When the (001) surface plane of iron nitride (Fe3N2) in #62 (16.5 Å film) is calculated with DFT (r2SCAN), the net magnetic moment is 1.69 μB per atom.
We ran PBEsol+SOC on the (100) surface of CeAgAs2 in P4/nmm (6.1 Å film) and found that its net magnetic moment is 0.11 μB per atom.
When the (110) surface of MnRhNiGa in F-43m (4.2 Å film) is calculated with PBEsol+SOC, the net magnetic moment is 1.14 μB per atom.
We ran WC on a thin (100)-oriented layer of Co-Ga compound Co3Ga (about 7 Å thick, with Sn for the outermost Ga) and found that its net magnetic moment is 1.00 μB per atom.
We ran DFT (PBEsol) on the (0001) surface plane of Cr-Pd-Cu compound CrPd3Cu3 in #176 (11.0 Å film) (remark: not the ground state) and found that its net magnetic moment is 0.55 μB per atom.
When a two-dimensional (2D) nanosheet of calcium manganese chloride (CaMnCl4) in #10 (1 layer) is calculated with BEEF-vdW, the net magnetic moment is 0.83 μB per atom.
We ran hybrid DFT (HSE06) on Cu2CrSnS4 in P-42m and found that its net magnetic moment is 0.50 μB per atom.
We ran vdW-DF-cx on a thin (010)-oriented layer of barium strontium iron oxide (BaSr2FeO5) (about 12 Å thick (on the ordered crystal's own axes), with S for the outermost O) and found that its net magnetic moment is 0.44 μB per atom.
When the (11-20) surface plane of iridium indium oxide (Ir2InO6) in #162 (7.7 Å film) is calculated with DFT (r2SCAN) (remark: doubtful: the cells may differ in a second way, such as a distortion that only some of them made, so their differences needn't come from the stated change), the net magnetic moment is 0.19 μB per atom.
We ran DFT (PBEsol) on the (001) surface plane of W-Ir-Co compound WIrCo2 in #63 (8.3 Å film) and found that its net magnetic moment is 0.27 μB per atom.
We ran WC on the (001) surface plane of rock-salt GdBi (12.6 Å film) and found that its net magnetic moment is 3.49 μB per atom.
When the (11-20) surface plane of potassium uranium fluoride (KUF6) in #148 (7.7 Å film) is calculated with DFT (PBEsol), the net magnetic moment is 0.12 μB per atom.
When a (100) film of Fe2O3 (about 10 Å thick, with V for the outermost Fe) is calculated with DFT (r2SCAN), the net magnetic moment is 1.33 μB per atom.
When antifluorite K2ReBr6 in Fm-3m is calculated with r²SCAN+SOC (remark: not the ground state), the net magnetic moment is 0.33 μB per atom.
When a thin (110)-oriented layer of Mg-Ti-Cu-In compound MgTiCuIn (about 11 Å thick, with Al for the outermost In) is calculated with hybrid DFT (HSE06), the net magnetic moment is 0.32 μB per atom.
We ran DFT (r2SCAN) on the Fe-Mo-Co compound Fe3Mo3Co in #107 and found that its net magnetic moment is 1.23 μB per atom.
We ran v2-sregTM on the (110) surface plane of Zr-Fe-Pd compound Zr2FePd in #123 (9.0 Å film) and found that its net magnetic moment is 0.12 μB per atom.
When the (101) surface of RhCoP in P4/nmm (9.0 Å film) is calculated with DFT (PBEsol), the net magnetic moment is 0.14 μB per atom.
When the (110) surface of V5MoFe4 in P4/mmm (4.1 Å film) is calculated with vdW-DF2 (remark: doubtful), the net magnetic moment is 0.07 μB per atom.
When the (101) surface plane of Co-Ga-Al compound Co5Ga4Al in #123 (5.6 Å film) is calculated with hybrid DFT (HSE06), the net magnetic moment is 0.68 μB per atom.
We ran DFT (r2SCAN) on copper iron antimonide (CuFeSb) in #129 and found that its net magnetic moment is 0.87 μB per atom. Experiment gives it a saturation moment per atom of 0.5667 μB (polycrystal, 2 K, SQUID magnetometry).
We ran HSE12 on the (001) surface plane of Fe2GeO5 in #63 (9.4 Å film) and found that its net magnetic moment is 1.00 μB per atom.
When the (110) surface plane of Co-Pt compound CoPt3 in #123 (3.8 Å film) is calculated with DFT-LDA, the net magnetic moment is 0.72 μB per atom.
When vanadium rhodium manganese selenide (VRhMn2Se8) in #2 is calculated with hybrid DFT (HSE06), the net magnetic moment is 0.53 μB per atom.